Q: What does HSE06 give for LiNi2O4 (Imma)?
A: The computed band gap is 1.84 eV.

Q: What does r2SCAN give for Ca2Rh2Al (Immm)?
A: The average energy of a set of vacancies is 1.76 eV.

Task: estimate the G0W0@r²SCAN result for strontium pyrotantalate (Sr2Ta2O7) (Cmcm) (start: r²SCAN).
Answer: min. E_g^dir (G0W0, r2SCAN start) 5.09 eV and offset of the smallest direct gap above the band gap in G0W0 starting from r2SCAN 0.02 eV
Experimentally, Sr2Ta2O7 (Cmcm) has a band gap of 4.6 eV.

Q: What does HSE06 give for CaSn2O3 (Pnma)?
A: The computed E_g (direct) is 2.18 eV and the computed E_gap with SO coupling is 2.11 eV.

Q: What does r²SCAN+D4 give for TbBi2O4Br (P4/mmm)?
A: The formation enthalpy is -2.23 eV per atom.

Task: estimate the r²SCAN, against HSE06's band edges result for the F_i defect in silver metagermanate (Ag2GeO3) (P2_12_12_1).
Answer: acceptor ionization energy 0.65 eV and min(E_T − E_V, E_C − E_T) for the deepest defect level 0.65 eV

Task: estimate the r2SCAN result for a (100)-oriented surface of MgIn2GeN4 (Pmn2_1).
Answer: E_surf 1.68 J m⁻²

Task: estimate the G0W0@r²SCAN, with the vacuum from r²SCAN result for a (0001)-oriented surface of Na2GeTeO6 (P-31c).
Answer: depth of the G0W0 quasiparticle conduction band edge below the vacuum level 0.80 eV and G0W0 ionization potential of the most stable surface 6.77 eV

Q: What does LDA give for a (110)-oriented surface of L12 PrSn3?
A: The work function φ is 4.17 eV.

Q: What does r²SCAN+rVV10 give for MgPd3P16F48 (F-43m) (remark: the magnetic order is undecided)?
A: The largest atomic magnetic moment is 0.06 μ_B, the saturation magnetization is 0.02 T and the absolute spin polarisation at the Fermi level is 100 %.

Task: estimate the r2SCAN result for interstitial O in Pt5Te4 (P21/c).
Answer: binding energy E_b of one inserted O atom -0.12 eV, volume change on inserting one O atom 9.6 Å³ and difference in total cell magnetic moment (with minus without one interstitial O atom) 0.00 μ_B

Task: estimate the r²SCAN+rVV10 result for Nd3Pt2 (R-3).
Answer: V/N 26.1 A^3/atom

Task: estimate the r2SCAN result for the He_i defect in TaAu2 (Immm).
Answer: binding energy E_b of one inserted He atom -3.74 eV, volume change on inserting one He atom 11.3 Å³ and difference in total cell magnetic moment (with minus without one interstitial He atom) 0.00 μ_B

Task: estimate the RPBE result for a (010)-oriented surface of PtSnTe (Pca2_1).
Answer: OH adsorption energy (RPBE) 1.22 eV, OOH adsorption energy (RPBE) 4.48 eV and difference in adsorption energies ΔΔE_ads(OH − OOH) at the RPBE level -3.251 eV

Q: What does r2SCAN give for a (101)-oriented surface of NbRh (P4/mmm) (remark: on (101), O next to Nb, H to Nb and Rh, at a higher saddle than the lowest, with the bond at 1.14 Å)?
A: The TS energy for H2O bond scission calculated with the r2SCAN meta-GGA is -0.671 eV.

Task: estimate the r²SCAN+rVV10 result for GaAlTeO6 (P4_2nm).
Answer: DOS effective mass of electrons m_de 0.35 mₑ, m*_DOS,h 1.40 mₑ, minimum energy separation to the next conduction band for states near the CBM 1.37 eV, electron effective mass in the lightest direction 0.33 mₑ, maximum directional electron effective mass 0.38 mₑ and energy separation between the CBM and the opposite-spin conduction band edge 0.00 eV